{"compound": "rock-salt NaCl", "space_group": "Fm-3m", "method": "QSGW", "theoretical band-gap energy [eV]": 9.38, "expt.": "band gap = 8.8 eV (cubic)"}
{"compound": "silicon carbide", "space_group": "P4_2/mnm, tetragonal", "system": "-3% strain along the [100] axis, no transverse cell relaxation", "method": "PBE0", "theoretical band-gap energy [eV]": 3.69, "expt.": "unstrained SiC (hexagonal, P63mc): band gap = 2.86 eV (single crystal, 300 K, indirect, optical absorption)"}
{"compound": "cubic cadmium selenide", "space_group": "F-43m, cubic", "system": "(110) biaxial strain, ε = -1%", "method": "HSE06", "theoretical band-gap energy [eV]": 1.47, "expt.": "unstrained CdSe (sphalerite, F-43m): band gap = 1.7 eV (300 K, direct)"}
{"compound": "Ga2SSeTe", "space_group": "Cc, monoclinic", "method": "DSH", "theoretical band-gap energy [eV]": 3.23}
{"compound": "rock-salt YN", "space_group": "Fm-3m", "system": "+2.4% shear strain between [001] and [110]", "method": "M08-HX", "theoretical band-gap energy [eV]": 3.34, "expt.": "unstrained YN (Fm-3m): band gap = 1.5 eV"}
{"compound": "Al5PSb4", "space_group": "I-4, tetragonal", "system": "(001) biaxial strain, ε = -2.4%", "method": "PBEsol", "theoretical band-gap energy [eV]": 0.91}
{"compound": "Cs2BaCd2Se4", "space_group": "C2/m", "system": "+3.6% uniaxial strain along [100], other dimensions held", "method": "HSE06", "theoretical band-gap energy [eV]": 2.35}
{"compound": "Cu2InMg3", "space_group": "P4/mmm, tetragonal", "system": "(001) biaxial strain, ε = -0.75%", "method": "HSE06", "theoretical band-gap energy [eV]": 0.00}
{"compound": "cadmium hafnate", "space_group": "Cmcm, orthorhombic", "method": "HSE06", "theoretical band-gap energy [eV]": 4.18}
{"compound": "As2Ge2Te5", "space_group": "P-3m1, trigonal", "system": "uniaxially strained by -1.5% along [11-20]", "method": "CAM-B3LYP", "theoretical band-gap energy [eV]": 2.32}
{"compound": "MgPb2Se4Sn", "space_group": "C2/m, monoclinic", "system": "under 2 GPa", "method": "HSE06", "theoretical band-gap energy [eV]": 0.60}
{"compound": "palmierite-type Ba3Nb2O8", "space_group": "R-3m, rhombohedral", "system": "-2.4% (0001) biaxial strain, out-of-plane dimension fixed", "method": "HISS", "theoretical band-gap energy [eV]": 7.04}
{"compound": "Ba2ZrSnO6", "space_group": "Fm-3m", "method": "HSE06", "theoretical band-gap energy [eV]": 5.94, "expt.": "BaZr0.5Sn0.5O3 (alloy, Pm-3m): band gap = 4.2 eV (UV-vis diffuse reflectance at room temperature)"}
{"compound": "TaTi2W5", "space_group": "C2/m, monoclinic", "system": "(001) biaxial strain, ε = +3%", "method": "AM05", "theoretical band-gap energy [eV]": 0.00}
{"compound": "AuLa2LiO2Se2", "space_group": "P-4m2, tetragonal", "method": "HSE06", "theoretical band-gap energy [eV]": 2.17}
{"compound": "In2Na4PSb", "space_group": "Amm2, orthorhombic", "system": "same cell size and shape as Na4Ag2PSb", "method": "HSE12s", "theoretical band-gap energy [eV]": 0.00}